NbNi<sub>2</sub>Al (P4/mmm, No. 123); DFT-LDA (remark: doubtful: it includes the strain energy of another functional's geometry); heat of formation -0.5 eV atom⁻¹
Nb<sub>2</sub>CrRu (P4/mmm, No. 123); MACE-MPA-0 (machine-learned potential); heat of formation -0.2 eV atom⁻¹
CsHIF<sub>7</sub> (P-1, No. 2); r2SCAN+SOC (remark: doubtful: it includes the strain energy of another functional's geometry); heat of formation -2.0 eV atom⁻¹
TlTaF<sub>6</sub> (R-3m, No. 166); SevenNet-0 (machine-learned potential); heat of formation -3.0 eV atom⁻¹
La<sub>3</sub>YSb<sub>4</sub> (Cmmm, No. 65); HSE06 hybrid DFT (remark: doubtful: it includes the strain energy of another functional's geometry); heat of formation -1.5 eV atom⁻¹
SrAu<sub>4</sub>ZnIn (I-4m2, No. 119); HSE06 hybrid DFT (remark: doubtful: it includes the strain energy of another functional's geometry); heat of formation -0.5 eV atom⁻¹
Y<sub>4</sub>HfCN<sub>4</sub> (I4/m, No. 87); PET-OMat-S (machine-learned potential); heat of formation -1.5 eV atom⁻¹
ordered Zr<sub>0.5</sub>Ti<sub>0.5</sub>N (P-3m1, No. 164); HSE06 hybrid DFT (remark: doubtful: it includes the strain energy of another functional's geometry); heat of formation -1.8 eV atom⁻¹
ordered Hf<sub>0.8</sub>Zr<sub>0.2</sub>Co (P4/mmm, No. 123); DFT (PBEsol); heat of formation -0.4 eV atom⁻¹
Sc<sub>4</sub>Rh<sub>2</sub>NiGa (R-3m, No. 166); DFT (PBEsol); heat of formation -0.8 eV atom⁻¹
TiMnSb (P6<sub>3</sub>/mmc, No. 194); PET-OMat-S (machine-learned potential); heat of formation -0.2 eV atom⁻¹
MoSi2 (Pnma); r2SCAN meta-GGA; heat of formation -0.5 eV atom⁻¹ [expt.: MoSi2 (I4/mmm): formation enthalpy -132 kJ/mol (298 K, Knudsen effusion)]